DFT results

PBE predicts that a (110)-oriented surface of Co1 Fe2 Ni1 (Pmmm) (8.2 Å slab) has a net magnetization of 1.93 Bohr magnetons per atom.

PBE gives Pt1 Rh1 Ru2 (P3m1) a density of states within about 0.4 eV of the Fermi energy of 1.192 states/eV per atom.

PBE+D3 gives Mg1 O2 Pb1 (P4/nmm) a calculated band gap of 1.73 eV.

PBE gives a (110)-oriented surface of tetragonal AgInSe2 (10.7 Å slab) (remark: doubtful: it includes the strain energy of another functional's geometry) a surface energy per unit area of 0.27 J/m².

r2SCAN predicts that La1 Na1 O1 Se1 (R3m) (remark: doubtful) has an orientationally averaged effective hole mass (harmonic average) of 0.770 mₑ.

In the lab, Si3N4 (phase not stated) shows a mean surface energy of 1.8 J/m² (clean powder). PBEsol gives a (0001)-oriented surface of β-Si3N4 (P63/m) (5.8 Å slab) a surface energy per unit area of 2.77 J/m².

In experiments on LiTaO3 (R3c), the volume is 10.56 Å³/atom (diffraction). MACE-MPA-0 (machine-learned potential) gives ilmenite-type LiTaO3 (R-3) a volume of 11.6 Å^3/atom.

PBE gives neutral Zr on the Mo site (Zr_Mo) in Mo1 Se4 Zr1 (P-6m2) (24 atoms/cell) a density of states within about 0.4 eV of the Fermi energy of 0.505 states/eV per atom.

PBEsol predicts that an Al dopant on a Si site (Al_Si) in As1 Nb1 Si1 (P4/nmm) (1/8 substitution) has a lattice parameter along the a axis of 3.484 Å, a lattice constant c of 7.902 Å, a mean distance between the dopant and its 8 nearest neighbours of 2.584 Å and a volume change per atom of 0.762 %.

revPBE predicts that a neutral Tl vacancy in Tl2O3 (R-3c) (30-atom cell) (remark: doubtful: the moment doesn't fit the electron count, so bands are partly filled on this k-mesh) has a total magnetic moment per cell of 3.125 Bohr magnetons and a maximum atom-resolved spin moment of 0.582 Bohr magnetons.

LDA+U gives a (11-20)-oriented surface of Mn1 O1 Te1 Zn1 (P3m1) (5.9 Å slab) an E_vac − E_CBM of 4.14 eV.

r²SCAN+D3(BJ)-ATM predicts that a neutral O interstitial (O_i) in Cs1 I1 O3 (R3m) (35-atom cell, chemical potentials of the pure elements) (remark: doubtful: it includes the strain energy of another functional's geometry) has an E_f of 1.62 eV.

SevenNet-0+D3(BJ) (machine-learned potential) gives a sheet of GaS (P-6m2) (1 layer) an energy of cleavage of 0.30 J/m².

PBE+U predicts that TiGe2O6 (C2) (remark: doubtful: it includes the strain energy of another functional's geometry) has a mixing enthalpy with respect to P3221 GeO2 and P3221 TiO2 of -5.705 meV/atom.

PBE+D3(BJ) predicts that neutral Se on the S site (Se_S) in Hf1 S1 Se1 (P3m1) (27-atom supercell at +1.5% (0001) epitaxial strain) has an average nearest-neighbor outward relaxation at the defect site of 0.026 Å and a largest displacement of a host atom of 0.026 Å.

PBEsol gives IrNi2Au (Pmmm) a density of states within about 0.2 eV of the Fermi energy of 1.515 states/eV per atom, an average vF of 2.024 10⁵ m/s, a spin polarisation in the vicinity of the Fermi level of -1.82 % and a maximum atom-resolved spin moment of 0.305 Bohr magnetons.